formula	symmetry	functional	remark	result	lab value
MnAg8	I4/mmm	PET-OMat-S (machine-learned potential)	-	polycrystalline shear modulus in the Voigt-Reuss-Hill approximation 23.15 GPa; Hill Young's modulus EH 63.59 GPa; elastic constant C11 122.2 GPa; elastic constant C12 52.86 GPa; elastic constant C13 77.10 GPa; elastic constant C33 96.27 GPa	-
NiC2N2S2	C2/m, No. 12	r²SCAN+rVV10	-	polycrystalline shear modulus in the Voigt-Reuss-Hill approximation 15.64 GPa; Hill Young's modulus EH 40.18 GPa; maximum atom-resolved spin moment 1.460 μB; Poisson's ratio (Voigt–Reuss–Hill average) 0.285	ordered moment 1.75 μB (for Ni, 1.5 K, neutron powder diffraction)
Hf2Bi3Sb3	Cm	PET-OMat-S (machine-learned potential)	-	polycrystalline shear modulus in the Voigt-Reuss-Hill approximation 24.27 GPa; Hill Young's modulus EH 64.70 GPa; highest Gamma-point phonon wavenumber of the calculated cell 141.8 cm⁻¹; energy relative to the composition-weighted average of HfBi3 and HfSb3 in their Cmcm forms 7.375 meV atom⁻¹; Poisson's ratio (Voigt–Reuss–Hill average) 0.333; aggregate compressional wave velocity VP 3.052 km s⁻¹	-
Co7Pd4Ni3	P3m1, No. 156	EAM (force field)	-	polycrystalline shear modulus in the Voigt-Reuss-Hill approximation 56.67 GPa; Hill Young's modulus EH 152.6 GPa; elastic constant C11 248.4 GPa; elastic constant C12 144.1 GPa; elastic constant C13 108.1 GPa; elastic constant C33 274.5 GPa	-
NaCl-type mercuric telluride	-	PET-MAD-S 1.6 (machine-learned potential)	-	polycrystalline shear modulus in the Voigt-Reuss-Hill approximation 18.89 GPa; Hill Young's modulus EH 50.55 GPa; elastic constant C11 72.58 GPa; elastic constant C12 41.73 GPa; elastic constant C44 21.63 GPa; Poisson's ratio (Voigt–Reuss–Hill average) 0.338	HgTe (F-43m): shear modulus 14.7 GPa, Young's modulus 39.4 GPa (290 K, Hill average from single-crystal stiffnesses), Poisson's ratio 0.344 (isotropic average of measured elastic constants)
Ag4Al7	C2/m, No. 12	EAM (force field)	-	polycrystalline shear modulus in the Voigt-Reuss-Hill approximation 29.14 GPa; Hill Young's modulus EH 79.64 GPa; Poisson's ratio (Voigt–Reuss–Hill average) 0.367; aggregate compressional wave velocity VP 4.963 km s⁻¹; isotropic aggregate VS 2.277 km s⁻¹; Debye temperature derived from elastic moduli 299.1 K	-
PdAg4Sn	C2/m, No. 12	MACE-MPA-0 (machine-learned potential)	-	polycrystalline shear modulus in the Voigt-Reuss-Hill approximation 22.05 GPa; Hill Young's modulus EH 60.66 GPa; Poisson's ratio (Voigt–Reuss–Hill average) 0.375; aggregate compressional wave velocity VP 3.333 km s⁻¹; isotropic aggregate VS 1.488 km s⁻¹; Debye temperature derived from elastic moduli 189.9 K	-
Ta3NbRu6	Amm2, No. 38	MACE-MPA-0 (machine-learned potential)	-	polycrystalline shear modulus in the Voigt-Reuss-Hill approximation 54.86 GPa; Hill Young's modulus EH 150.9 GPa; highest Gamma-point phonon wavenumber of the calculated cell 226.0 cm⁻¹; energy relative to the composition-weighted average of Ta2Ru3 and Nb2Ru3 in their I4/mmm forms -5.442 meV atom⁻¹; Poisson's ratio (Voigt–Reuss–Hill average) 0.376; aggregate compressional wave velocity VP 4.601 km s⁻¹	-
CuGaSeTe	I212121, No. 24	PET-OMat-S (machine-learned potential)	-	polycrystalline shear modulus in the Voigt-Reuss-Hill approximation 24.66 GPa; Hill Young's modulus EH 63.92 GPa; Poisson's ratio (Voigt–Reuss–Hill average) 0.296; aggregate compressional wave velocity VP 3.913 km s⁻¹; isotropic aggregate VS 2.106 km s⁻¹; Debye temperature derived from elastic moduli 238.2 K	-
CoPdSi	P4/nmm, No. 129	PET-OMat-S (machine-learned potential)	-	polycrystalline shear modulus in the Voigt-Reuss-Hill approximation 60.43 GPa; Hill Young's modulus EH 162.8 GPa; elastic constant C11 228.0 GPa; elastic constant C12 127.3 GPa; elastic constant C13 157.6 GPa; elastic constant C33 284.8 GPa	-
CaIrP	I41md, No. 109	SevenNet-l3i5 (machine-learned potential)	-	polycrystalline shear modulus in the Voigt-Reuss-Hill approximation 24.41 GPa; Hill Young's modulus EH 68.28 GPa; elastic constant C11 133.5 GPa; elastic constant C12 80.06 GPa; elastic constant C13 113.3 GPa; elastic constant C33 187.4 GPa	-
BaPtTe	Cmcm	SOGGA	-	polycrystalline shear modulus in the Voigt-Reuss-Hill approximation 29.92 GPa; Hill Young's modulus EH 78.15 GPa; Poisson's ratio (Voigt–Reuss–Hill average) 0.306; aggregate compressional wave velocity VP 3.409 km s⁻¹; isotropic aggregate VS 1.802 km s⁻¹; Debye temperature derived from elastic moduli 198.4 K	-
BaIrAs2	Cmcm, No. 63	PET-OMAD-S (machine-learned potential)	-	polycrystalline shear modulus in the Voigt-Reuss-Hill approximation 29.70 GPa; Hill Young's modulus EH 80.06 GPa; Poisson's ratio (Voigt–Reuss–Hill average) 0.348; aggregate compressional wave velocity VP 3.767 km s⁻¹; isotropic aggregate VS 1.821 km s⁻¹; Debye temperature derived from elastic moduli 216.7 K	-
Fe3Co5Pd2	P3m1, No. 156	SevenNet-0 (machine-learned potential)	-	polycrystalline shear modulus in the Voigt-Reuss-Hill approximation 20.16 GPa; Hill Young's modulus EH 57.62 GPa; elastic constant C11 194.4 GPa; elastic constant C12 114.6 GPa; elastic constant C13 75.92 GPa; elastic constant C33 303.1 GPa	-
ScAlN2	Pmc21, No. 26	DFT (PBEsol)	doubtful	polycrystalline shear modulus in the Voigt-Reuss-Hill approximation 48.46 GPa; Hill Young's modulus EH 129.3 GPa; Poisson's ratio (Voigt–Reuss–Hill average) 0.334; aggregate compressional wave velocity VP 7.403 km s⁻¹; isotropic aggregate VS 3.697 km s⁻¹; Debye temperature derived from elastic moduli 543.9 K	-
Pd3AuSn2Sb6	R-3, No. 148	PET-OMAD-S (machine-learned potential)	-	polycrystalline shear modulus in the Voigt-Reuss-Hill approximation 26.50 GPa; Hill Young's modulus EH 72.16 GPa; elastic constant C11 119.0 GPa; elastic constant C12 69.56 GPa; elastic constant C13 69.31 GPa; elastic constant C33 126.9 GPa	-
ZnHfO3	R-3	DFT (PBEsol)	-	polycrystalline shear modulus in the Voigt-Reuss-Hill approximation 40.99 GPa; Hill Young's modulus EH 113.9 GPa; elastic constant C11 304.4 GPa; elastic constant C12 170.7 GPa; elastic constant C13 102.4 GPa; elastic constant C33 223.0 GPa	-
CsNaMg2Bi2	P4mm, No. 99	DFT (PBEsol)	-	polycrystalline shear modulus in the Voigt-Reuss-Hill approximation 7.92 GPa; Hill Young's modulus EH 20.53 GPa; elastic constant C11 46.71 GPa; elastic constant C12 4.08 GPa; elastic constant C13 9.65 GPa; elastic constant C33 19.81 GPa	-
Ga4PSb3	P-43m, No. 215	PET-OMat-S (machine-learned potential)	-	polycrystalline shear modulus in the Voigt-Reuss-Hill approximation 30.81 GPa; Hill Young's modulus EH 76.62 GPa; elastic constant C11 78.45 GPa; elastic constant C12 35.44 GPa; elastic constant C44 39.20 GPa; Poisson's ratio (Voigt–Reuss–Hill average) 0.243	-
B8 aluminum arsenide	-	DFT (r2SCAN)	-	polycrystalline shear modulus in the Voigt-Reuss-Hill approximation 41.79 GPa; Hill Young's modulus EH 109.2 GPa; elastic constant C11 160.4 GPa; elastic constant C12 63.19 GPa; elastic constant C13 54.43 GPa; elastic constant C33 179.6 GPa	AlAs (F-43m): shear modulus 44 GPa, Young's modulus 116 GPa
Rb2PdBr3I	Amm2	DFT (r2SCAN)	-	polycrystalline shear modulus in the Voigt-Reuss-Hill approximation 6.43 GPa; Hill Young's modulus EH 16.08 GPa; Poisson's ratio (Voigt–Reuss–Hill average) 0.251; aggregate compressional wave velocity VP 2.236 km s⁻¹; isotropic aggregate VS 1.288 km s⁻¹; Debye temperature derived from elastic moduli 125.1 K	-
Ta8AgAu3	P1, No. 1	EAM (force field)	doubtful: it relaxed to a cell whose proportions differ from the given one's by over 8%	polycrystalline shear modulus in the Voigt-Reuss-Hill approximation 48.57 GPa; Hill Young's modulus EH 132.4 GPa; highest Gamma-point phonon wavenumber of the calculated cell 160.2 cm⁻¹; energy relative to the composition-weighted average of Ta2Au and Ta2Ag in their C2/m forms -4.695 meV atom⁻¹; Poisson's ratio (Voigt–Reuss–Hill average) 0.363; aggregate compressional wave velocity VP 3.733 km s⁻¹	-
KMgSbBr4Cl2	C2, No. 5	hybrid DFT (HSE06)	-	polycrystalline shear modulus in the Voigt-Reuss-Hill approximation 5.55 GPa; Hill Young's modulus EH 14.70 GPa; energy relative to the composition-weighted average of KMgSbCl6 and KMgSbBr6 in their P312 forms 0.371 meV atom⁻¹; Poisson's ratio (Voigt–Reuss–Hill average) 0.326; aggregate compressional wave velocity VP 2.611 km s⁻¹; isotropic aggregate VS 1.328 km s⁻¹	-
In2AlAs2Sb	Cm	DFT (PBEsol)	-	polycrystalline shear modulus in the Voigt-Reuss-Hill approximation 27.27 GPa; Hill Young's modulus EH 70.14 GPa; Poisson's ratio (Voigt–Reuss–Hill average) 0.286; empirical-model Hv 4.117 GPa; aggregate compressional wave velocity VP 4.190 km s⁻¹; isotropic aggregate VS 2.293 km s⁻¹	-